Computed values

r²SCAN+D3(BJ) run on WMo2TiSe8 (P3m1), under uniaxial strain of +3.6% in the [11-20] direction, other dimensions fixed finished: mean nearest-neighbour distance = 2.533 Å, minimum distance from Mo to its nearest neighbors = 2.530 Å, longest Mo–X distance (X = first-shell neighbor) = 2.557 Å
PET-OMat-S (machine-learned potential) run on PtAl4Ga (P4/mmm) finished: mean atomic volume = 18.0 Å^3/atom
DFT-HSE06 run on SrCaIrPtSn4 (Amm2) finished: calculated electronic band gap = 0.00 eV
DFT-PBEsol run on BaCd2Pd (Cmcm) finished: enthalpy of formation = -0.46 eV atom⁻¹
EV93 run on Ag2Sb2MnSe6 (C2), C2 atomic arrangement with 44% mixed pairs finished: D(E) averaged from about 0.4 eV below to about 0.4 eV above E_F = 0.388 states/eV per atom, degree of spin polarisation around E_F = 40.41 %, largest local magnetic moment (spin contribution) = 3.916 μB
r²SCAN+D3(BJ) run on 4Hc-TaSe2 (P63mc), +6.75% shear strain between [11-20] and [0001] finished: D(E) averaged from about 0.4 eV below to about 0.4 eV above E_F = 0.638 states/eV per atom, strain-induced change in total energy = 3.067 meV/atom, σ_shear = -0.022 GPa
SevenNet-l3i5 (machine-learned potential) run on SnPtO4 (P2/m) (remark: doubtful) finished: enthalpy of formation = -1.02 eV atom⁻¹
RPA@r²SCAN run on BaCa3S4 (Cmmm), Imma order finished: configurational energy (Cmmm ordering taken as zero) = 0.011 meV/atom
r²SCAN+D3(BJ) run on C20Br14N4 (P-1), under 3 GPa finished: mean atomic volume = 16.6 Å^3/atom
HSE06+D3(BJ) run on C12H16CdN2O8 (C2/m), under 3 GPa finished: calculated minimum direct band gap = 4.729 eV
rev-vdW-DF2 run on TaNb3S8 (Imm2), under 3 GPa finished: D(E) averaged from about 0.4 eV below to about 0.4 eV above E_F = 0.686 states/eV per atom
rev-vdW-DF2+SOC run on Ni5FeCo4 (P4/mmm) finished: calculated electronic band gap = 0.00 eV
DFT-HSE06 run on Zr2Ru3PdSi2Ge (Amm2) finished: enthalpy of formation = -0.83 eV atom⁻¹
DFT-HSE06 run on WInO4 (Cmmm), +1% uniaxial strain along [010] (remark: doubtful: the k-mesh, or the interpolation on it, may be too coarse) finished: D(E) averaged from about 0.2 eV below to about 0.2 eV above E_F = 0.056 states/eV per atom
DFT-HSE06 run on ZrFe5B2 (Immm), spin polarization neglected (remark: doubtful: it includes the strain energy of another functional's geometry) finished: total energy with respect to the ferromagnetically initialised solution = 1617 meV per Fe atom
BEEF-vdW run on Ag4In3Sn3 (P3m1) (remark: doubtful: it includes the strain energy of another functional's geometry) finished: enthalpy of formation = 0.08 eV atom⁻¹
DFT-PBEsol run on bcc tantalum, (111)-plane biaxial strain: +0.5% finished: mean atomic volume = 17.7 Å^3/atom [experiment: unstrained Ta (Im-3m): volume = 18.06 Å³/atom (diffraction)]
DFT-PBEsol run on Ti4Ru2NiAl9 (P4mm), uniaxially strained by +3% along [001] finished: calculated electronic band gap = 0.00 eV
DFT-r2SCAN run on GaVO4 (gallium vanadate) (Pnc2) finished: Hill-averaged shear modulus G_H = 78.05 GPa, E_Hill = 207.5 GPa, isotropic Poisson ratio (VRH) = 0.329, longitudinal wave velocity of the polycrystalline aggregate = 7.666 km/s, shear sound speed (polycrystalline) = 3.869 km/s
DFT-r2SCAN run on Pd2CuIn (P4/mmm) finished: bulk elastic modulus = 153 GPa
r²SCAN+rVV10 run on Fe6NO (R-3) finished: D(E) averaged from about 0.2 eV below to about 0.2 eV above E_F = 0.524 states/eV per atom, degree of spin polarisation around E_F = -50.43 %, largest local magnetic moment (spin contribution) = 2.924 μB
MS2 run on La2LuScO6 (P-6m2) finished: electron effective mass = 0.53 m₀
DFT-PBEsol run on BaBiCuS2Se (Cmcm) finished: orientationally averaged effective hole mass (harmonic average) = 1.143 m₀
DFT-HSE06 run on Ti5RuFe4 (P4/mmm), +2.4% uniaxial strain along [110] finished: calculated electronic band gap = 0.00 eV
PET-OMAD-S (machine-learned potential) run on NbRuIrCu (Pmmm), under biaxial strain of +2.4% in the (001) plane, other dimensions fixed finished: strain-induced change in total energy = 25.38 meV/atom, direction-averaged in-plane stress σ_ip (positive for tension) = 11.54 GPa
DFT-r2SCAN run on cubic perovskite TlNiF3 (remark: not the ground state) finished: Hill-averaged shear modulus G_H = 40.15 GPa, E_Hill = 105.1 GPa, C11 = 148.5 GPa, C12 = 62.91 GPa, C44 = 38.46 GPa, largest local magnetic moment (spin contribution) = 1.792 μB
r²SCAN-L run on PdNi2Au2In (P3m1) finished: mean atomic volume = 15.5 Å^3/atom
DFT-HSE06 run on SrMgPd2Hg (I-4m2), on the lattice of SrMgPd2Zn finished: C33 = 133.4 GPa, C44 = 22.53 GPa, isotropic Poisson ratio (VRH) = 0.393, longitudinal wave velocity of the polycrystalline aggregate = 3.698 km/s, shear sound speed (polycrystalline) = 1.552 km/s, Debye temperature (elastic) = 188.8 K
r²SCAN+D3(BJ)-ATM run on C28H22O2S4 (P2_1/c), under 4 GPa finished: mean atomic volume = 8.9 Å^3/atom [experiment: C28H22O2S4 (P21/c) at ambient pressure: volume = 10.96 Å³/atom (173 K, diffraction)]
SevenNet-l3i5+D3(BJ) (machine-learned potential) run on Sr2PtH4 (I4/mmm) finished: Hill-averaged shear modulus G_H = 23.42 GPa, E_Hill = 59.27 GPa, C11 = 72.84 GPa, C12 = 30.57 GPa, C13 = 23.73 GPa, C33 = 77.40 GPa
DFT-PBEsol run on Ir2Mo2Si3Ge (P4mm) finished: calculated electronic band gap = 0.00 eV
SCAN run on Nb2Ni3Si4 (P-3m1) (remark: doubtful: it includes the strain energy of another functional's geometry) finished: enthalpy of formation = -0.30 eV atom⁻¹